AsF3 (Ama2) was studied in r2SCAN+rVV10, where its formation energy equals -2.29 eV per atom. Within r²SCAN, ordered CuI0.5Br0.5 (C2/m) is found to have a formation energy of -0.29 eV per atom. Within r²SCAN, Co2Pd7Te6 (C2) is found to have a formation energy of -0.27 eV per atom. Ni5B3 (Amm2) was studied in r²SCAN, where its formation energy equals -0.24 eV per atom. chalcopyrite ZnGeSb2 was studied in r2SCAN+rVV10, where its formation energy equals -0.03 eV per atom. Within r2SCAN0, beta-B2O3 (Cmc21) is found to have a formation energy of -2.60 eV per atom. In experiments on B2O3 (hexagonal, P3121), the formation enthalpy is -1272 kJ/mol. CuGaO (C2/m) was studied in r²SCAN, where its formation energy equals -1.16 eV per atom. Sc2Ag3Sb3 (Cmcm) was studied in r2SCAN+rVV10, where its formation energy equals -0.54 eV per atom. Sr4CoFeN4 (C2/m) was studied in r²SCAN, where its formation energy equals -0.72 eV per atom. NbPdS3 (Pmma) was studied in r2SCAN+rVV10, where its formation energy equals -0.90 eV per atom. MgB12H9 (Cm) was studied in r²SCAN, where its formation energy equals -0.25 eV per atom. Ga2HfTaN5 (Pmc21) was studied in r²SCAN, where its formation energy equals -1.06 eV per atom. Within r²SCAN, Au2HfO5 (P1) is found to have a formation energy of -1.45 eV per atom. Within r²SCAN, Pb7C2 (C2/m) is found to have a formation energy of 0.03 eV per atom. SrIn2WTe6 (P1) was studied in r²SCAN, where its formation energy equals -0.60 eV per atom. RuSi3 (P21) was studied in r²SCAN, where its formation energy equals -0.30 eV per atom. CaMn8Fe15O32 (P-1) was studied in r2SCAN+U, where its formation energy equals -1.83 eV per atom. BaYNiO4 (P4/nmm) was studied in r2SCAN+U, where its formation energy equals -2.60 eV per atom. Within r2SCAN+rVV10, W2Te3 (Cm) is found to have a formation energy of -0.04 eV per atom. Pd3Te2 (Ia-3d) was studied in r²SCAN, where its formation energy equals -0.21 eV per atom. Within r2SCAN+rVV10, Ge2WSe7 (C2) is found to have a formation energy of -0.30 eV per atom. Within r²SCAN, Y2Cu5Bi (P21/m) is found to have a formation energy of -0.35 eV per atom. HfZrSn2O6 (R-3m) was studied in r2SCAN+rVV10, where its formation energy equals -2.60 eV per atom. rhombohedral holmium oxyfluoride was studied in r2SCAN+rVV10, where its formation energy equals -4.34 eV per atom. In experiments on it, the formation enthalpy is -1220 kJ/mol, or -4.21 eV/atom (powder, 298 K, oxide melt drop solution calorimetry).